Relaxed structures from a DFT study of Ga on Ca's site in CaF2 (Fm-3m)

They can include metastable forms and reference structures, such as a clean host or a free molecule. Learned potentials proposed many of the starting structures, and made any amorphous part.

A periodic cell (Ca19F40Ga, charge -3), relaxed in r2SCAN with forces of up to 0.20 eV/Å left:
60
Lattice="-2.7192 5.4383 8.1575 8.1575 5.4383 2.7192 -8.1575 5.4383 -2.7192" pbc="T T T"
F -4.038 4.049 -1.334
F -4.018 6.702 -1.312
F -6.611 7.026 -1.098
Ca -2.669 8.225 -0.095
Ca -2.724 2.686 0.028
Ca -5.468 5.445 -0.001
Ca 0.004 5.442 0.106
F -4.124 4.071 1.315
F -1.384 6.786 1.314
F -4.102 6.85 1.323
F -1.41 4.064 1.361
F 3.877 4.106 1.449
F 1.327 6.836 1.426
F 4.002 6.765 1.429
F 1.401 9.49 1.418
F -4.152 9.555 1.409
F 1.254 4.161 1.502
F -6.822 6.778 1.492
F -1.546 9.334 1.588
Ca -2.746 5.462 2.63
Ca -2.697 10.881 2.711
Ca -0.029 2.711 2.772
Ca 2.664 5.443 2.786
Ca -5.428 8.149 2.775
Ca -0.016 8.202 2.773
F -9.243 9.27 3.829
F -1.438 6.759 3.934
F -1.392 4.125 4.023
F -4.076 6.769 4.03
F 1.383 6.798 4.089
F 4.043 6.819 4.125
F -4.005 9.481 4.127
F 1.362 9.539 4.121
F -4.017 12.191 4.059
F 1.319 4.076 4.183
F 6.752 6.84 4.154
F -6.689 9.496 4.159
F -1.364 9.613 4.159
F -1.362 12.263 4.164
Ca -0.016 5.536 5.477
Ca -2.593 8.134 5.508
Ca 2.671 8.157 5.527
Ca -5.341 10.851 5.512
Ca -0.019 10.865 5.529
Ca -2.805 13.621 5.464
F -0.329 7.79 5.832
F -4.317 7.011 6.564
F 4.138 9.577 6.637
F 1.352 9.576 6.826
F 1.516 6.662 6.887
F -4.032 9.51 6.864
F -3.944 12.117 6.86
F -1.332 12.202 6.887
F 1.377 12.23 6.887
F -1.399 9.604 6.987
Ga -2.691 5.424 7.387
Ca 0.014 8.066 8.121
Ca 2.722 10.78 8.21
Ca 0.009 13.607 8.205
F 3.083 8.531 8.527

A periodic cell (Ca19F40Ga, charge -3), relaxed in r2SCAN with forces of up to 0.16 eV/Å left:
60
Lattice="-2.7192 5.4383 8.1575 8.1575 5.4383 2.7192 -8.1575 5.4383 -2.7192" pbc="T T T"
F -6.616 6.984 -1.08
Ca -2.721 2.713 -0.019
Ca -5.414 5.449 0.004
Ca -2.667 8.252 0.027
Ga -0.035 10.842 0.02
F -1.362 6.696 1.195
F -4.093 4.07 1.301
F -1.376 4.106 1.315
F 3.997 4.084 1.341
F -4.112 6.817 1.303
F 1.292 6.817 1.343
F -4.264 9.626 1.283
F 1.301 4.122 1.396
F 3.979 6.784 1.353
F -6.777 6.799 1.473
F 1.599 9.387 1.514
F -2.313 8.609 2.264
Ca -2.742 5.457 2.623
Ca -2.656 10.81 2.645
Ca -0.013 2.74 2.75
Ca 2.631 5.473 2.679
Ca -5.386 8.193 2.711
Ca -0.099 8.231 2.672
F -1.386 6.681 3.916
F -9.359 9.292 3.888
F -1.414 4.081 4.002
F -4.089 6.762 4.008
F 1.329 6.806 4.04
F 4.019 6.818 4.03
F -3.991 12.208 3.997
F 1.286 4.093 4.119
F -6.734 9.517 4.083
F -4.058 9.512 4.109
F 1.368 9.539 4.116
F -1.296 12.231 4.123
F 6.645 7.015 4.233
F -1.315 9.623 4.221
Ca -2.648 8.092 5.433
Ca 2.686 8.124 5.412
Ca -2.703 13.575 5.371
Ca -0.047 5.472 5.469
Ca -5.352 10.855 5.452
Ca 0.031 10.87 5.503
F -0.505 7.606 5.963
F -4.331 6.95 6.595
F 4.067 9.507 6.657
F -4.016 12.209 6.729
F -6.699 9.522 6.765
F -4.008 9.516 6.792
F 1.389 9.5 6.817
F -6.702 12.23 6.8
F -1.334 12.209 6.814
F 1.384 12.259 6.826
F 1.554 6.722 6.856
F -1.346 9.623 6.926
Ca -0.034 8.081 8.131
Ca -2.713 10.881 8.14
Ca 2.697 10.864 8.124
Ca 0.006 13.61 8.146
F 3.916 9.35 9.219

A periodic cell (Ca19F40Ga, charge -3, atomic moments summing to 0.7 μB), relaxed in r2SCAN:
60
Lattice="-2.7192 5.4383 8.1575 8.1575 5.4383 2.7192 -8.1575 5.4383 -2.7192" pbc="T T T"
F -4.006 6.732 -1.324
F -6.599 7.004 -1.136
Ca -2.741 2.705 0.045
Ca -5.468 5.444 -0.011
Ca -2.725 8.19 -0.035
Ca 0.005 5.439 0.068
F -4.132 4.074 1.304
F -1.405 4.098 1.35
F -4.113 6.83 1.331
F -1.397 6.782 1.287
F 1.313 6.793 1.42
F 3.988 6.762 1.436
F -4.164 9.546 1.401
F 1.269 4.126 1.457
F 3.89 4.121 1.464
F -6.817 6.774 1.476
F 1.504 9.394 1.502
F -1.568 9.345 1.557
Ca -0.021 2.684 2.739
Ca -2.737 5.456 2.659
Ca -0.019 8.212 2.734
Ca -2.699 10.878 2.736
Ca 2.642 5.444 2.779
Ca -5.448 8.169 2.754
F -1.397 6.784 3.87
F -9.184 9.239 3.881
F -1.367 4.085 3.991
F -4.092 6.802 3.999
F 1.31 4.066 4.146
F 1.34 6.811 4.093
F 4.002 6.802 4.121
F -6.673 9.511 4.143
F -4.012 9.491 4.106
F -4.004 12.229 4.072
F 6.652 6.917 4.231
F 1.351 9.54 4.152
F -1.35 9.57 4.164
F -1.339 12.241 4.177
Ca -0.054 5.491 5.441
Ca -2.75 13.661 5.449
Ca -2.645 8.09 5.458
Ca 2.665 8.137 5.507
Ca -5.324 10.863 5.496
Ca -0.029 10.856 5.537
F -0.513 7.604 6.027
F -4.38 7.055 6.602
F 4.097 9.549 6.584
F -6.721 9.511 6.811
F -4.015 9.513 6.847
F 1.364 9.544 6.842
F -3.946 12.124 6.839
F 1.532 6.692 6.891
F -1.329 12.21 6.891
F 1.385 12.226 6.865
F -1.381 9.617 6.964
Ga -2.701 5.442 7.294
Ca 0.042 8.134 8.168
Ca 2.773 10.826 8.159
Ca 0.037 13.582 8.22
F 3.272 8.731 8.744

A periodic cell (Ca19F40Ga, atomic moments summing to 0.9 μB), relaxed in r2SCAN:
60
Lattice="-2.7192 5.4383 8.1575 8.1575 5.4383 2.7192 -8.1575 5.4383 -2.7192" pbc="T T T"
F -6.769 6.82 -1.363
Ca -2.712 2.716 0.009
Ca -5.453 5.438 -0.031
Ca -2.712 8.16 0.008
F -1.354 4.09 1.349
F 1.37 4.087 1.341
F -1.354 6.786 1.349
F 1.37 6.789 1.341
F -4.093 9.516 1.344
F -4.075 4.077 1.357
F -6.798 6.796 1.354
F -4.075 6.799 1.357
F -1.384 9.492 1.357
F 1.389 9.493 1.357
Ca 0.004 2.693 2.683
Ca -2.719 5.438 2.711
Ca 2.721 5.438 2.706
Ca -5.445 8.156 2.702
Ca 0.004 8.183 2.683
Ca -2.701 10.876 2.681
F -1.361 4.072 4.078
F 1.355 4.078 4.061
F -4.085 6.8 4.085
F -1.361 6.804 4.078
F 1.355 6.798 4.061
F 4.064 6.798 4.064
F 6.774 6.822 4.076
F -6.825 9.517 4.058
F -4.089 9.516 4.062
F -1.362 9.52 4.072
F 1.359 9.519 4.073
F -9.577 9.573 4.098
F -4.089 12.236 4.062
F -1.362 12.233 4.073
Ca 0.005 5.438 5.402
Ca -2.719 8.171 5.409
Ca 2.712 8.158 5.421
Ca -5.444 10.876 5.422
Ca 0.005 10.876 5.425
Ca -2.719 13.582 5.41
F -4.021 6.741 6.82
F -1.419 6.741 6.817
F 1.332 6.798 6.778
F -6.78 9.517 6.787
F -4.075 9.501 6.78
F -1.355 9.499 6.781
F 1.359 9.516 6.791
F 4.073 9.515 6.804
F -6.78 12.236 6.787
F -4.074 12.25 6.781
F 1.358 12.236 6.791
F -1.355 12.253 6.781
Ga -2.718 5.439 7.964
Ca -2.714 10.876 8.147
Ca 2.705 10.876 8.137
Ca -0.002 8.147 8.164
Ca -0.002 13.606 8.164
F 1.384 9.513 9.504
F 4.137 9.573 9.539
F 1.384 12.24 9.504

A periodic cell (Ca19F40Ga, charge -5), relaxed in r2SCAN with forces of up to 0.14 eV/Å left:
60
Lattice="-2.7192 5.4383 8.1575 8.1575 5.4383 2.7192 -8.1575 5.4383 -2.7192" pbc="T T T"
F -3.941 6.671 -1.306
F -6.455 7.154 -0.958
Ca -2.626 8.269 -0.132
Ca -2.718 2.668 0.047
Ca -5.421 5.46 0.013
Ca 0.003 5.442 0.083
F -1.441 6.751 1.209
F -4.111 4.085 1.262
F -1.419 4.086 1.326
F -4.115 6.89 1.301
F -4.199 9.596 1.435
F 3.831 4.051 1.476
F 1.192 4.199 1.546
F 3.938 6.749 1.475
F -6.83 6.751 1.533
F 1.271 6.823 1.461
F 1.567 9.381 1.58
F -1.671 9.218 1.718
Ca -2.75 5.473 2.624
Ca -0.014 2.691 2.796
Ca 2.631 5.429 2.794
Ca -5.454 8.175 2.767
Ca 0.014 8.248 2.783
Ca -2.718 10.869 2.764
F -1.39 6.824 3.782
F -9.106 9.108 3.768
F -1.371 4.113 3.908
F -4.096 6.796 3.917
F -4.036 12.197 4.045
F 1.35 6.776 4.084
F 3.981 6.827 4.134
F -3.985 9.465 4.129
F 1.285 4.064 4.209
F -6.624 9.476 4.206
F -1.346 9.649 4.199
F 1.38 9.557 4.179
F -1.356 12.286 4.277
F 6.601 6.966 4.372
Ca -2.822 13.796 5.425
Ca -0.193 5.539 5.457
Ca -2.585 8.01 5.497
Ca 2.593 8.102 5.533
Ca -5.291 10.851 5.505
Ca -0.021 10.858 5.587
F -0.285 7.817 5.769
F -4.487 7.184 6.451
F 4.069 9.516 6.477
F -6.687 9.488 6.819
F -3.856 12.172 6.793
F 1.484 6.618 6.898
F -3.992 9.564 6.859
F 1.349 9.569 6.861
F 1.424 12.224 6.903
F -1.381 9.546 7.032
F -1.239 12.112 7.01
Ga -2.745 5.45 7.127
Ca 0.013 8.022 8.101
Ca 2.875 10.772 8.175
Ca 0.05 13.595 8.227
F 3.042 8.51 8.469

A periodic cell (Ca38F78Ga, charge -3), relaxed in r2SCAN:
117
Lattice="-8.1575 5.4383 8.1575 -8.1575 -8.1575 5.4383 8.1575 5.4383 8.1575" pbc="T T T"
F -1.543 -1.532 1.523
Ca -2.701 -0.003 2.675
F -4.024 -4.025 4.105
F -4.08 -1.338 4.089
F -1.334 -1.343 4.12
F -4.079 1.376 4.077
F -1.362 1.358 4.098
F 1.365 1.358 4.144
Ca -5.49 -5.495 5.323
Ca -2.718 -2.704 5.421
Ca -5.438 0.023 5.44
Ca 0.017 0.019 5.43
Ca -2.725 2.723 5.438
Ca 2.787 2.726 5.462
F -6.536 3.83 6.496
F -4.092 -4.094 6.768
F -6.826 -4.021 6.799
F -6.789 -1.36 6.803
F -4.075 -1.36 6.803
F -1.365 -1.337 6.762
F -6.778 1.282 6.826
F -4.054 1.342 6.801
F -1.357 1.366 6.807
F 1.357 1.369 6.819
F -3.984 4.066 6.825
F -1.334 4.071 6.799
F 1.33 4.083 6.804
F 3.935 4.176 6.886
F -6.611 -6.625 6.968
Ca -8.144 -5.475 8.114
Ca -5.446 -2.744 8.126
Ca -5.44 2.728 8.137
Ca -8.129 -0.035 8.198
Ca -2.7 -0.017 8.185
Ca 0.001 2.722 8.152
Ca -2.675 5.42 8.188
F -1.349 -1.372 9.425
F -9.515 -4.099 9.515
F -6.804 -4.099 9.528
F -4.139 -4.054 9.451
F -9.501 -1.406 9.533
F -6.773 -1.399 9.53
F -4.079 -1.372 9.518
F -9.495 1.279 9.52
F -6.768 1.314 9.523
F -4.059 1.352 9.518
F -1.349 1.362 9.527
F 1.337 1.435 9.471
F -6.732 4.015 9.511
F -4.034 4.056 9.528
F -1.333 4.071 9.538
F 1.329 4.097 9.531
F 3.996 4.11 9.54
Ca -8.16 2.745 10.807
Ca -5.456 5.439 10.819
Ca -2.709 -2.829 10.873
Ca -8.151 -2.742 10.87
Ca -10.933 0.004 10.874
Ca -5.415 -0.014 10.878
Ca 0.112 -0.007 10.885
Ca -2.701 2.719 10.894
Ca 2.727 2.669 10.887
Ca 0.016 5.451 10.886
F -1.608 -1.113 11.952
F -9.478 -1.362 12.222
F -6.82 -1.354 12.234
F -9.508 1.367 12.204
F -6.784 1.367 12.206
F -4.078 1.371 12.232
F -6.794 4.082 12.213
F -4.058 4.095 12.236
F 1.369 4.133 12.237
F -4.105 6.779 12.22
F -1.34 6.76 12.167
F -12.089 -1.447 12.312
F -4.157 -1.346 12.267
F -1.362 1.444 12.261
F 1.28 1.511 12.316
F -1.365 4.123 12.254
F 1.355 6.824 12.251
Ca -5.475 -2.687 13.639
Ca -8.165 0.017 13.556
Ca -2.702 -0.018 13.589
Ca -5.422 2.748 13.565
Ca -0.029 2.761 13.623
Ca -2.719 5.532 13.62
Ca -0.111 8.178 13.594
F -2.431 8.454 13.892
F -9.478 -1.35 14.942
F -9.533 1.354 14.871
F -6.79 1.371 14.878
F -4.087 1.374 14.948
F -6.773 4.104 14.888
F -4.075 4.08 14.943
F -12.153 -1.378 14.959
F -6.815 -1.319 14.969
F -4.119 -1.329 14.975
F -1.421 -1.305 14.984
F -1.372 1.375 14.963
F -1.374 4.067 14.976
F -4.139 6.747 15.006
F -1.259 6.666 15.034
Ca -8.159 2.726 16.22
Ca -2.664 8.219 16.209
Ca -10.886 0.007 16.343
Ca -5.452 0.034 16.333
Ca -2.711 2.704 16.302
Ca -5.442 5.437 16.397
F -9.455 1.427 17.494
F -6.877 4.014 17.514
F -6.808 1.389 17.561
F -4.007 4.054 17.608
F -4.077 1.371 17.685
F -4.033 6.85 17.651
Ca -5.443 2.835 19.035
F -5.718 5.158 19.309
Ga -8.139 2.725 20.892

A periodic cell (Ca19F40Ga, charge -3), relaxed in HSE06:
60
Lattice="-2.7192 5.4383 8.1575 8.1575 5.4383 2.7192 -8.1575 5.4383 -2.7192" pbc="T T T"
F -4.038 4.045 -1.337
F -4.021 6.699 -1.31
F -6.613 7.024 -1.106
Ca -2.667 8.217 -0.097
Ca -2.723 2.686 0.019
Ca -5.473 5.447 -0.01
Ca 0.004 5.443 0.102
F -4.125 4.076 1.309
F -4.105 6.843 1.328
F -1.385 6.773 1.316
F -1.417 4.067 1.357
F 1.322 6.836 1.426
F 3.992 6.766 1.433
F 1.409 9.485 1.421
F -4.155 9.556 1.409
F 3.877 4.113 1.461
F 1.245 4.17 1.508
F -6.822 6.777 1.498
F -1.547 9.333 1.581
Ca -2.746 5.46 2.637
Ca -2.69 10.877 2.707
Ca -0.027 2.709 2.764
Ca 2.662 5.444 2.785
Ca -5.427 8.152 2.782
Ca -0.022 8.204 2.769
F -9.244 9.277 3.829
F -1.442 6.757 3.929
F -1.384 4.122 4.013
F -4.079 6.771 4.018
F 1.386 6.795 4.086
F 4.045 6.821 4.123
F -4.001 9.483 4.127
F 1.361 9.539 4.119
F -4.005 12.187 4.054
F 1.323 4.076 4.183
F 6.74 6.848 4.155
F -6.677 9.493 4.164
F -1.363 9.617 4.159
F -1.353 12.263 4.157
Ca -0.011 5.538 5.476
Ca -2.592 8.138 5.507
Ca 2.668 8.156 5.537
Ca -5.337 10.858 5.513
Ca -0.026 10.858 5.535
Ca -2.801 13.616 5.458
F -0.339 7.779 5.845
F -4.32 7.009 6.561
F 4.143 9.578 6.629
F 1.353 9.583 6.827
F 1.521 6.657 6.896
F -4.035 9.519 6.862
F -3.936 12.117 6.867
F -1.328 12.195 6.888
F 1.375 12.23 6.888
F -1.408 9.603 7
Ga -2.698 5.424 7.398
Ca 0.017 8.073 8.124
Ca 2.723 10.778 8.206
Ca 0.004 13.609 8.198
F 3.095 8.542 8.539

A periodic cell (Ca19F40Ga, charge -3, net moment 2 μB), relaxed in HSE06:
60
Lattice="-2.7192 5.4383 8.1575 8.1575 5.4383 2.7192 -8.1575 5.4383 -2.7192" pbc="T T T"
F -4.001 6.734 -1.328
F -6.596 7.004 -1.136
Ca -2.744 2.713 0.036
Ca -5.467 5.443 -0.011
Ca -2.724 8.177 -0.034
Ca -0.001 5.44 0.061
F -4.131 4.08 1.283
F -1.413 4.1 1.339
F -4.114 6.827 1.329
F -1.403 6.775 1.276
F 1.299 6.79 1.421
F 3.974 6.771 1.441
F -4.17 9.547 1.404
F 1.253 4.136 1.468
F 3.88 4.119 1.472
F -6.819 6.777 1.478
F 1.513 9.388 1.515
F -1.571 9.341 1.556
Ca -0.021 2.687 2.735
Ca -2.736 5.453 2.656
Ca -0.022 8.211 2.721
Ca -2.696 10.877 2.727
Ca 2.64 5.445 2.776
Ca -5.446 8.169 2.757
F -1.403 6.788 3.856
F -9.193 9.257 3.893
F -1.366 4.08 3.984
F -4.093 6.805 3.988
F 1.338 6.803 4.097
F 4.001 6.801 4.118
F -6.658 9.497 4.145
F -3.999 9.495 4.106
F -3.992 12.228 4.069
F 1.313 4.073 4.151
F 6.64 6.931 4.242
F 1.34 9.534 4.159
F -1.345 9.574 4.165
F -1.332 12.238 4.177
Ca -0.056 5.489 5.433
Ca -2.743 13.662 5.438
Ca -2.647 8.09 5.455
Ca 2.672 8.134 5.494
Ca -5.321 10.859 5.49
Ca -0.029 10.86 5.542
F -0.543 7.57 6.056
F -4.372 7.04 6.614
F 4.095 9.548 6.563
F -6.721 9.511 6.797
F -4.017 9.519 6.837
F 1.366 9.539 6.847
F -3.937 12.119 6.834
F 1.548 6.695 6.899
F -1.314 12.203 6.894
F 1.386 12.221 6.87
F -1.384 9.622 6.975
Ga -2.7 5.439 7.333
Ca 0.033 8.136 8.175
Ca 2.78 10.832 8.155
Ca 0.032 13.585 8.218
F 3.303 8.768 8.769

A periodic cell (Ca19F40Ga, charge -3), relaxed in DD-RSH-CAM:
60
Lattice="-2.7192 5.4383 8.1575 8.1575 5.4383 2.7192 -8.1575 5.4383 -2.7192" pbc="T T T"
F -4.009 6.696 -1.318
F -6.57 7.065 -1.059
Ca -2.675 8.198 -0.094
Ca -2.725 2.692 0.011
Ca -5.461 5.449 -0.003
Ca 0.002 5.443 0.09
F -4.12 4.081 1.302
F -1.422 4.072 1.345
F -4.105 6.84 1.326
F -1.388 6.755 1.306
F 1.316 6.833 1.421
F 3.984 6.769 1.432
F -4.175 9.564 1.41
F 3.872 4.113 1.455
F 1.226 4.192 1.517
F -6.821 6.776 1.512
F 1.444 9.458 1.46
F -1.591 9.291 1.629
Ca -2.742 5.457 2.64
Ca -2.7 10.874 2.713
Ca -0.026 2.721 2.767
Ca 2.659 5.446 2.777
Ca -5.428 8.152 2.778
Ca -0.019 8.196 2.77
F -9.233 9.272 3.817
F -1.442 6.763 3.923
F -1.386 4.123 4.004
F -4.083 6.767 4
F 1.381 6.794 4.083
F 4.036 6.821 4.119
F -4 9.486 4.122
F 1.36 9.538 4.13
F -4.004 12.188 4.055
F 1.321 4.079 4.182
F 6.707 6.877 4.191
F -6.667 9.487 4.162
F -1.356 9.619 4.172
F -1.349 12.262 4.163
Ca -2.796 13.603 5.445
Ca 0.004 5.534 5.463
Ca -2.593 8.156 5.495
Ca 2.673 8.154 5.525
Ca -5.34 10.857 5.507
Ca -0.022 10.859 5.537
F -0.361 7.75 5.865
F -4.332 7.021 6.542
F 4.139 9.569 6.616
F -6.748 9.484 6.812
F 1.357 9.573 6.822
F 1.533 6.662 6.885
F -4.03 9.525 6.851
F -3.936 12.114 6.852
F -1.322 12.191 6.889
F 1.373 12.224 6.89
F -1.398 9.606 7
Ga -2.711 5.417 7.405
Ca 0.029 8.08 8.12
Ca 2.714 10.783 8.189
Ca 0.006 13.605 8.193
F 3.117 8.571 8.561

A periodic cell (Ca19F40Ga, charge -3, net moment 2 μB), relaxed in DD-RSH-CAM:
60
Lattice="-2.7192 5.4383 8.1575 8.1575 5.4383 2.7192 -8.1575 5.4383 -2.7192" pbc="T T T"
F -6.544 7.055 -1.082
Ca -2.746 2.716 0.032
Ca -5.457 5.447 -0.004
Ca -2.728 8.177 -0.04
Ca 0.002 5.439 0.051
F -4.127 4.082 1.28
F -1.413 4.109 1.325
F -4.109 6.827 1.319
F -1.405 6.765 1.261
F 1.287 6.787 1.419
F 3.967 6.771 1.437
F -4.19 9.554 1.398
F 1.242 4.143 1.464
F 3.873 4.11 1.455
F -6.82 6.778 1.493
F -1.621 9.29 1.613
F 1.553 9.353 1.558
Ca -2.733 5.454 2.646
Ca -0.023 2.692 2.738
Ca -5.445 8.166 2.744
Ca -0.019 8.207 2.729
Ca -2.706 10.878 2.73
Ca 2.634 5.443 2.763
F -1.398 6.787 3.856
F -9.174 9.239 3.875
F -1.372 4.082 3.977
F -4.09 6.804 3.98
F 1.326 6.799 4.101
F 3.979 6.8 4.112
F -6.65 9.494 4.138
F -3.997 9.494 4.101
F -3.992 12.233 4.068
F 1.298 4.079 4.15
F 1.344 9.535 4.173
F -1.346 9.573 4.186
F -1.337 12.24 4.194
F 6.601 6.966 4.28
Ca -0.058 5.485 5.432
Ca -2.647 8.097 5.446
Ca -2.744 13.654 5.436
Ca 2.674 8.14 5.486
Ca -5.325 10.856 5.481
Ca -0.02 10.864 5.539
F -0.561 7.547 6.07
F -4.392 7.056 6.591
F 4.093 9.546 6.562
F -6.706 9.516 6.793
F -4.009 9.52 6.824
F -3.937 12.119 6.813
F -6.7 12.17 6.822
F 1.556 6.702 6.88
F 1.369 9.535 6.85
F -1.308 12.201 6.898
F 1.392 12.217 6.875
F -1.367 9.619 6.967
Ga -2.699 5.442 7.335
Ca 2.776 10.832 8.143
Ca 0.04 8.133 8.165
Ca 0.04 13.582 8.218
F 3.321 8.788 8.784
